When MgNiO2 in P4/mmm is calculated with SOGGA (remark: doubtful; without LO-TO splitting), the highest phonon wavenumber at q = 0 (without LO–TO splitting) is 544 cm⁻¹.
We ran r2SCAN on RbNaZnO2 in C2/m and found that its electron band mass is 0.31 mₑ.
We ran rev-vdW-DF2 on TaC2 in P6/mmm and found that its average DOS within approximately ±0.2 eV of the Fermi level is 0.456 states/eV per atom and its average Fermi velocity is 7.620 10⁵ m/s.
When stannite Cu2ZnSiTe4 in I-42m is calculated with PET-OMat-S (machine-learned potential), the Tr(κ_L)/3 at 300 K is 6.062 W/(m K), the phonon thermal conductivity perpendicular to the c-axis at 300 K is 6.360 W/(m K), the lattice thermal conductivity κ_L along c at 300 K is 5.466 W/(m K) and the average lattice thermal conductivity of the isotopically pure crystal at 300 K is 6.202 W/(m K).
We ran r2SCAN on CdZn2SeTe2 in P2 (uniaxially strained by -1.2% along [010]) (remark: without LO-TO splitting) and found that its highest phonon wavenumber at q = 0 (without LO–TO splitting) is 197 cm⁻¹.
When VHgBr4 in C2/m is calculated with r2SCAN+D3(BJ) (remark: not the ground state), the cell volume per atom is 27.7 Å3/atom.
We ran PBEsol on LaSc2In in P4/mmm (same cell size and shape as LaY2In) and found that its average DOS within approximately ±0.2 eV of the Fermi level is 1.144 states/eV per atom and its average Fermi velocity is 2.556 10⁵ m/s.
We ran HSE06 on CdBi2PbO6 in R3 and found that its calculated energy band gap is 3.03 eV.
We ran PBEsol on MgZnO2 in P-4m2 (-2% biaxial strain parallel to (001)) and found that its calculated energy band gap is 1.60 eV. When MgZnO2 (alloy, P63mc) is measured, the band gap is 4.5 eV (film).
We ran PBEsol on Rh3AgGa2 in P2/m (remark: doubtful: it relaxed to a cell whose proportions differ from the given one's by over 8%) and found that its Debye temperature from elastic wave velocities is 314.8 K.
We ran HSE06 on BeHg2ZnTe4 in R3m and found that its formation enthalpy is -0.35 eV per atom.
When InGa2AlSb4 in I-4 is calculated with PBEsol+D3(BJ) (remark: doubtful: the gap is so narrow that the bands may be inverted), the hole conductivity effective mass (directional harmonic mean) is 0.044 mₑ.
We ran HSE06 on LaPtSiN in P4/nmm and found that its C33 is 341.5 GPa, its C44 is 86.43 GPa, its polycrystalline Poisson's ratio ν (Hill average) is 0.288, its longitudinal wave velocity of the polycrystalline aggregate is 5.270 km s⁻¹, its v_t (polycrystal) is 2.875 km s⁻¹ and its Debye temperature from elastic wave velocities is 374.8 K.
When InGa2AlN2As2 in Pm (under 6 GPa) is calculated with r2SCAN (remark: without LO-TO splitting), the highest phonon wavenumber at q = 0 (without LO–TO splitting) is 591 cm⁻¹.
When ZrRuPtZn in Pmmm is calculated with r2SCAN+rVV10, the formation enthalpy is -0.73 eV per atom.
We ran PET-MAD-S 1.6 (machine-learned potential) on lithium superoxide (LiO2) in P21/c and found that its cell volume per atom is 9.7 Å3/atom. When LiO2 (Fm-3m) is measured, the volume is 8.59 Å³/atom (diffraction).
We ran PBEsol on W2Nb2Si7Ge in I4mm (remark: without LO-TO splitting) and found that its highest phonon wavenumber at q = 0 (without LO–TO splitting) is 399 cm⁻¹.
When Cs2PbClBr5 in I4mm is calculated with TASK, the calculated energy band gap is 1.29 eV.
When SiGeO4 in I-4 is calculated with r2SCAN+D3(BJ), the ⟨ε_∞⟩ is 2.406, the orientationally averaged refractive index in the long-wavelength limit is 1.551 and the Δn (n_e − n_o) is 0.011.
We ran HISS on InGaSSe2 in Cc (-0.5% biaxial strain in the (010) plane) and found that its calculated E_g^dir is 2.532 eV.
When Ti2TaCu3 in Pmmm is calculated with PBEsol, the lowest optical-branch frequency at the BZ center (negative for an imaginary mode) is 74.51 cm⁻¹, the λ_ep is 0.754 and the mean free path l_e of conduction electrons at 300 K is 2.893 nm.
We ran MACE-MPA-0 (machine-learned potential) on PtNiGe2Si2 in R-3m (uniaxially strained by +1.2% along [0001]) and found that its strain energy is 0.680 meV per atom and its σ (uniaxial, tension positive) is 1.153 GPa.
When InSbSe3 in Cmc21 (uniaxially strained by -1.5% along [100]) is calculated with PBEsol+D3(BJ), the calculated energy band gap is 0.32 eV. In the lab, unstrained InSbSe3 (α, orthorhombic) shows a band gap of 1.1 eV.
When SrAu3Ga2 in P6/mmm is calculated with optB86b-vdW, the average DOS within approximately ±0.2 eV of the Fermi level is 0.447 states/eV per atom.
We ran BEEF-vdW on Mg2In2IBr3Cl2 in Fmmm (remark: doubtful) and found that its electron band mass is 0.32 mₑ.
We ran SevenNet-l3i5+D3(BJ) (machine-learned potential) on Zn3S2Se in R3m (+4.5% biaxial (0001) strain at constant perpendicular cell length) and found that its strain energy is 39.20 meV per atom and its mean in-plane normal stress in the tension-positive convention is 6.118 GPa.
We ran Stillinger-Weber (force field) on zinc-blende cadmium monosulfide (uniaxially strained by +0.5% along [001]) and found that its strain energy is 0.172 meV per atom and its σ (uniaxial, tension positive) is 0.444 GPa.
We ran optB88-vdW on Y5InN6 in P2/m (+0.8% biaxial strain parallel to (010)) and found that its calculated energy band gap is 0.68 eV.
When TaVSiC3 in P3m1 is calculated with HSE06 (remark: without LO-TO splitting), the highest phonon wavenumber at q = 0 (without LO–TO splitting) is 783 cm⁻¹.
We ran MS0 on Ga2S2Te in I41md and found that its cell volume per atom is 26.4 Å3/atom.
When Cu2ZnSnS3Se in P1 is calculated with r2SCANh, the calculated E_g^dir is 1.020 eV.
When Mn4GaC in I422 is calculated with r2SCAN (remark: not the ground state; doubtful), the formation enthalpy is 0.73 eV per atom.